Computed values

[r2SCAN] RhPd intermetallic (#164): volume = 14.7 Å³ per atom
[HSEsol] NaAgBr4 (P21/c): volume = 29.9 Å³ per atom
[PBE0] CuMn2Ti2O6(OH)4 (P21/c): volume = 9.0 Å³ per atom
[r²SCAN+U] sodium copper nickel oxide Na5Cu2Ni3O10 (#12): volume = 10.4 Å³ per atom
[HSE06+D3] copper titanium selenide Cu4TiSe4 (#215): volume = 19.0 Å³ per atom
[r2SCAN] ytterbium tantalum oxide YbTa2O6 (#162): volume = 13.1 Å³ per atom
[r²SCAN+D4] chlorocyanogen (#160): volume = 19.7 Å³ per atom; vs experiment: CNCl (Pmmn): volume 21.63 Å³/atom (diffraction)
[r2SCAN] gadolinium titanium platinum selenide Gd2TiPt5Se (#139): volume = 18.9 Å³ per atom
[r2SCAN] MoFeB3 (Cmcm): volume = 8.4 Å³ per atom
[r2SCAN] Li2Ca intermetallic (#194): volume = 29.0 Å³ per atom; vs experiment: Li2Ca (Fd-3m): volume 28.94 Å³/atom (diffraction)
[r²SCAN+U] Sr2NbVO6 (I4/m): volume = 12.4 Å³ per atom
[r²SCAN+U] manganic chloride (#15): volume = 22.3 Å³ per atom
[r²SCAN+D4] (C4H4N2)(C2Cl2) (#47): volume = 24.1 Å³ per atom
[r2SCAN] AlCmO3 (Pnma): volume = 10.6 Å³ per atom
[r²SCAN+U] potassium vanadium molybdenum fluoride KVMoF6 (#131): volume = 15.7 Å³ per atom
[PBE] Ba5PtTlGa intermetallic (#69): volume = 40.4 Å³ per atom